We ran PBE0@PBE on In2GaN3 (Cmc21) and found that its calculated lowest direct band-gap energy E_dir is 1.698 eV.

When ScGaAl2O6 (R3) is calculated with GGA-PBE, the electron effective mass m* is 0.43 m0.

When KNbF3 (Pm-3m) (at 12 GPa) is calculated with r2SCAN meta-GGA, the volume is 14.1 Å3/atom.

Experimentally, unstrained MgO (rock salt, Fm-3m) has a band gap of 7.83 eV. We ran GW (G₀W₀@PBE) on B1 magnesium monoxide (-3% uniaxial strain along [111]) and found that its calculated VBM–CBM gap is 6.88 eV.

Measurements on unstrained Ru (P63/mmc) find a volume of 13.57 Å³/atom (diffraction). We ran CHGNet 0.3.0 (machine-learned potential) on hcp elemental ruthenium (+1% biaxial strain in the (0001) plane) and found that its volume is 14.1 Å3/atom.

When ordered In0.5Ga0.5N (P-4m2) is calculated with PET-OMat-S+D3(BJ) (machine-learned potential), the volume is 13.5 Å3/atom.

When ordered Sn0.25Ge0.375Si0.375 (Cm) is calculated with GGA-PBE, the a is 13.75 angstrom, the unit-cell parameter b is 4.152 angstrom, the c-axis lattice parameter is 7.203 angstrom, the density ρ is 4.420 g/cc, the mean nearest-neighbor separation is 2.481 angstrom and the β (conventional cell) is 99.72 degrees.

We ran RPBE on TiZrGe (Cmcm) (-2.4% biaxial strain in the (001) plane) and found that its volume is 18.3 Å3/atom.

When scandium orthotantalate (P-4m2) is calculated with GGA-PBEsol, the a is 3.486 angstrom, the c-axis lattice parameter is 5.147 angstrom, the density ρ is 7.698 g/cc and the mean nearest-neighbor separation is 2.015 angstrom.

When ZrPt3Si4 (Pm) (-3% biaxial strain in the (001) plane) is calculated with GGA-PBEsol, the distance from Pt to its farthest first-shell neighbor is 3.132 angstrom and the εzz (z normal to the (001) plane) is 3.998 %.

We ran GGA-PBEsol on SrVBi2 (I4/mmm) (-1.5% biaxial strain in the (001) plane) and found that its volume is 28.6 Å3/atom.

We ran GGA-PBEsol on ordered AlP0.5As0.5 (P3m1) and found that its static dielectric constant κ is 11.0.

When ordered SnSe0.5Te0.5 (P4/mmm) is calculated with r2SCAN meta-GGA, the lowest zone-centre optic mode frequency (negative when imaginary) is -78.13 1/cm.

We ran revPBE on O3-sodium cobalt oxide (R-3m) and found that its electron effective mass m* is 1.19 m0.

We ran r2SCAN meta-GGA on ordered GaP0.5Sb0.5 (P-4m2) and found that its volume is 24.3 Å3/atom.

We ran DFT-LDA on PbBi (C2/m) (+0.8% biaxial strain in the (001) plane) and found that its DOS near EF (about ±0.2 eV) is 0.545 states/eV per atom.

We ran GGA-PBE on SbP4TaO10 (Pc) and found that its a is 7.876 angstrom, its unit-cell parameter b is 10.07 angstrom, its c-axis lattice parameter is 6.767 angstrom, its density ρ is 3.955 g/cc, its mean nearest-neighbor separation is 1.675 angstrom and its β (conventional cell) is 113.5 degrees.

When Ge4Se3S (Pm) is calculated with rev-vdW-DF2, the volume is 22.8 Å3/atom.

We ran PET-MAD-S 1.6 (machine-learned potential) on dipotassium sodium aluminum hexafluoride (Fm-3m) (+1% biaxial strain in the (111) plane) and found that its strain energy is 0.750 meV atom⁻¹ and its average in-plane stress (σxx + σyy)/2 (tensile > 0) is 0.920 GPa.

We ran r2SCAN meta-GGA on Tl2VO2F (C2/m) and found that its largest single-site spin moment (m_max) is 1.770 μB.

We ran GGA-PBE on ordered Ga0.2Al0.8P (I-4) and found that its volume is 20.9 Å3/atom.

We ran GGA-PBE on InGaS2 (P4/mmm) and found that its C33 is 107.3 GPa and its C44 is 22.72 GPa.

We ran PET-OMat-S (machine-learned potential) on Ga5InP6 (P3m1) (remark: without LO-TO splitting) and found that its maximum zone-center phonon frequency (no LO-TO splitting) is 373 1/cm.

When BiMn2SbO6 (R3) is calculated with PBE+U, the calculated VBM–CBM gap is 0.00 eV.

We ran PET-OMAD-S (machine-learned potential) on LiCuIn2S4 (I-4) and found that its K0 is 54 GPa.

As measured, unstrained Sc3AlN (cubic, Pm-3m) has a Young's modulus of 249 GPa. We ran DFT-LDA on Sc3AlN (Pm-3m) (on the lattice of Sc3InN) and found that its DOS near EF (about ±0.2 eV) is 0.453 states/eV per atom, its Hill-averaged shear modulus GH is 90.15 GPa, its Young's modulus (Voigt–Reuss–Hill average) is 213.0 GPa, its C11 is 237.2 GPa, its C12 is 48.58 GPa and its C44 is 87.47 GPa.

Experiment gives unstrained AgCl (Fm-3m) a smallest direct gap of 5.15 eV. When rock-salt AgCl (Fm-3m) (-1.5% uniaxial strain along [110]) is calculated with GGA-PBEsol, the calculated lowest direct band-gap energy E_dir is 3.020 eV.

When an isolated sheet of tantalum disulphide (-0.8% biaxial strain in its plane) is calculated with r2SCAN meta-GGA, the work function φ is 6.05 eV.

When InAlO3 (R3m) is calculated with AM05, the E_f is -2.24 eV atom⁻¹.

We ran r2SCAN meta-GGA on VHf2NbO8 (I-4) (remark: doubtful) and found that its directional harmonic mean hole mass ⟨1/mh*⟩⁻¹ is 4.143 m0 and its largest single-site spin moment (m_max) is 1.496 μB.

When PTaF8 (Cmmm) (at 1.5 GPa) is calculated with PBE+D3(BJ), the a is 5.765 angstrom, the unit-cell parameter b is 7.296 angstrom, the c-axis lattice parameter is 6.714 angstrom, the density ρ is 4.280 g/cc, the mean nearest-neighbor separation is 1.847 angstrom and the average distance from the P site to its 2 nearest neighbors is 1.664 angstrom.

When ordered AlAs0.25Sb0.75 (I-42m) (+1.2% biaxial strain in the (001) plane) is calculated with PBE+D3(BJ), the electron effective mass m* is 0.17 m0.